Simulation summary

## tetragonal Ga1 Hf4 Si1 (I422)
HSEsol+SOC results
density of states N(E) averaged over approximately E_F ± 0.2 eV: 0.443 states/eV per atom

## tetragonal Ni1 Pd1 Pt8 (P4/m)
r²SCAN results
remark: doubtful: the run may have ended in a false, metastable or unconverged electronic or spin state
net magnetic moment μ: 0.30 μB per atom

## cubic B6 Y1 (Pm-3m)
HSE06 results
average volume per atom: 9.7 Å3/atom

## orthorhombic Ca1 Cu1 La1 Ni1 (Amm2)
r²SCAN results
electron-phonon interaction constant lambda: 0.618
mean free path of electrons at 300 K: 3.655 nm

## monoclinic Ge1 Pb1 Se2 Sn2 Te2 (Pm), biaxially strained by -1.6% in the (001) plane
r2SCAN+rVV10 results
a-axis length: 4.598 Å
b lattice parameter: 4.179 Å
cell length c: 11.86 Å
density: 6.778 g/cm³
average nearest-neighbor distance: 2.756 Å
shortest Te–neighbor distance in the first coordination shell: 2.711 Å

## Na2KPdCl5F (Cm)
r²SCAN results
average volume per atom: 23.9 Å3/atom

## triclinic F1 La1 O3 Te1 (P-1), +1% uniaxial strain parallel to [100]
PET-OMat-S (machine-learned potential) results
ΔE vs. the undeformed cell: 0.498 meV/atom
uniaxial stress (tension positive): 0.859 GPa

## tetragonal ordered Rb2S0.5Se0.5 (P4/mmm)
PBEsol results
remark: doubtful
orientationally averaged effective hole mass (harmonic average): 2.581 m_0

## monoclinic Au1 Cu1 K2 S2 (C2/m)
PBEsol results
remark: without LO-TO splitting
highest Γ-point phonon frequency: 407 1/cm

## tetragonal Ag1 Au1 Hf1 Zr1 (P4mm)
PBEsol results
K_0: 139 GPa

## tetragonal Al1 Be2 Cu1 Te4 (I-42m), P = 4.5 GPa
HSE06 results
calculated minimum vertical band gap: 2.336 eV

## YCu2Zn3 (P6/mmm)
HISS results
average volume per atom: 16.1 Å3/atom

## Al2ScPd2 (C2/m), on the lattice of Mg2ScPd2
PBEsol results
density of states N(E) averaged over approximately E_F ± 0.2 eV: 0.333 states/eV per atom
Drude ħω_p (rms average over x, y and z): 4.143 eV
ρ_0λ averaged over transport directions: 18.26 10⁻¹⁶ Ω m²

## rhombohedral F6 Rh1 Tl1 (R-3)
r²SCAN results
static relative permittivity: 7.4

## hexagonal Ga1 Ir1 Nb1 (P-62m)
r²SCAN results
E_f: -0.63 eV/atom

## tetragonal Ag4 Pd4 Pt1 (I4/mmm), -1% uniaxial strain parallel to [001]
r²SCAN results
average transverse strain: 0.443 %

## monoclinic ordered In0.25Ga0.25Al0.5P (Cm), biaxially strained by -4.5% in the (001) plane
MACE-MPA-0+D3(BJ) (machine-learned potential) results
ΔE vs. the undeformed cell: 37.05 meV/atom
average in-plane stress (tensile positive): -6.123 GPa

## monoclinic ordered BaAgBiSe2.5S0.5 (Pm)
HSE06 results
Γ-point frequency of the computational cell's topmost phonon branch: 213.5 1/cm
E_mix (ref. BaAgBiSe3 and BaAgBiS3, both P21/m): 2.983 meV/atom

## Ba2SrMg2P4 (C2/m)
rVV10 results
remark: doubtful: it includes the strain energy of another functional's geometry
E_f: -1.02 eV/atom

## rhombohedral Ag2 Cu1 Mg4 (R-3m)
TASK results
density of states N(E) averaged over approximately E_F ± 0.2 eV: 0.253 states/eV per atom

## rhombohedral C1 In1 O1 Sc1 (R-3m)
SevenNet-0 (machine-learned potential) results
elastic stiffness coefficient c44: 21.86 GPa
Poisson's ratio from the Hill-averaged bulk and shear moduli: 0.332
longitudinal sound velocity v_l (polycrystalline): 5.478 km s⁻¹
polycrystalline transverse sound velocity: 2.745 km s⁻¹
Debye characteristic temperature from elastic data: 378.2 K

## orthorhombic Ge1 La3 Zn2 (Cmmm)
r²SCAN results
average volume per atom: 26.6 Å3/atom

## NaLi2BiBr6 (R3)
r²SCAN results
E_f: -1.49 eV/atom

## AgCuCdSnS4 (I-4)
r²SCAN results
remark: without LO-TO splitting
highest Γ-point phonon frequency: 335 1/cm

## Zr2GaN (C2/m)
r2SCAN+D3(BJ)-ATM+SOC results
density of states N(E) averaged over approximately E_F ± 0.4 eV: 0.364 states/eV per atom

## monoclinic Hf3 Se8 Sn1 (P2)
PBEsol results
average volume per atom: 24.7 Å3/atom

## Ca3GeO (Imma)
PBEsol results
remark: doubtful: the gap is so narrow that the bands may be crossed or inverted
calculated minimum vertical band gap: 0.032 eV
experimental value: optical gap 0.8 eV (from a Tauc plot for a direct gap, at room temperature, by diffuse reflectance, on a pressed powder)

## Mo4Si2CN (P-3m1)
PET-OMat-S (machine-learned potential) results
remark: without LO-TO splitting
highest Γ-point phonon frequency: 613 1/cm

## ScPt2Zn (I4/mmm), -1.5% uniaxial strain along [100]
MACE-MPA-0 (machine-learned potential) results
ΔE vs. the undeformed cell: 1.371 meV/atom
uniaxial stress (tension positive): -1.800 GPa

## LiLa2CuO2Se2 (P-4m2)
PBEsol results
Debye characteristic temperature from elastic data: 333.5 K

## trigonal O8 Pb1 S2 Sr1 (P-3m1)
HSE06 results
E_f: -1.85 eV/atom

## tetragonal Ge2 La1 Si1 Ti1 (I-4m2), at the lattice parameters of LaTiAlGe2
LDA results
calculated bandgap: 0.00 eV